We ran rVV10 on a sheet of WSeTe [P63mc] (2 layers) (remark: doubtful) and found that its ionization potential (IP) is 4.17 eV.
When a two-dimensional (2D) nanosheet of monoclinic HfSSe [P2/m] (4-layer-thick film) is calculated with DFT-PBEsol, the ionization potential (IP) is 5.72 eV.
When a two-dimensional (2D) nanosheet of rhombohedral MnBi2Te4 [R-3m] (1L nanosheet) is calculated with vdW-DF-C09, the ionization potential (IP) is 4.77 eV.
When the (100) surface of YSc4N5 [C2/m] (18.6 Å film) is calculated with DFT-PBEsol, the ionization potential (IP) is 3.85 eV.
We ran DFT-PBEsol on the (010) face of monoclinic ordered Ge0.5Si0.5O2 [P2_1/c] (4.3 Å thick) and found that its ionization potential (IP) is 8.68 eV.
When the (010) face of monoclinic Na2AgIn3S6 [C2/m] (17.0 Å thick) is calculated with DFT (r2SCAN), the ionization potential (IP) is 5.17 eV.
We ran rev-vdW-DF2 on a sheet of BP [P63/mmc] (2 layers) and found that its ionization potential (IP) is 5.37 eV.
When the (001) surface of MgTa2O6 [P42/mnm] (18.4 Å film) is calculated with DFT-PBEsol, the ionization potential (IP) is 7.45 eV.
We ran DFT-PBE on the (11-20) face of trigonal ordered In0.5Ga0.5P0.5Sb0.5 [P3m1] (8.4 Å thick) and found that its ionization potential (IP) is 4.81 eV.
When the (10-10) face of 4H-SiC [P6_3mc] (H-passivated thin film, t = 10.7 Å) is calculated with hybrid DFT (HSE06), the ionization potential (IP) is 5.64 eV.
We ran DFT-PBE on the (100) face of tetragonal ScPO4 [I-4] (5.7 Å thick) and found that its ionization potential (IP) is 7.75 eV.
We ran r2SCAN+D3(BJ) on the (010) face of monoclinic SnSi2CGe2 [Cm] (7.4 Å thick) and found that its ionization potential (IP) is 4.78 eV.
When a sheet of Sb2STe2 [R3m] (2 layers) is calculated with HSE06@PBE (remark: doubtful), the ionization potential (IP) is 4.31 eV.
We ran HSEsol on the (010) face of monoclinic ordered Li2Ge0.5Si0.5S3 [Cm] (11.8 Å thick) and found that its ionization potential (IP) is 6.75 eV.
When a sheet of molysite (FeCl3) [R-3] (2 layers) is calculated with DFT (LDA) (remark: not the ground state), the ionization potential (IP) is 7.07 eV.
We ran DFT (LDA) on a two-dimensional (2D) nanosheet of orthorhombic GeSe (1L nanosheet) and found that its ionization potential (IP) is 4.38 eV. In experiments on GeSe (orthorhombic (GeS-type, Pnma)), the ionisation energy is 5.47 eV (photoemission).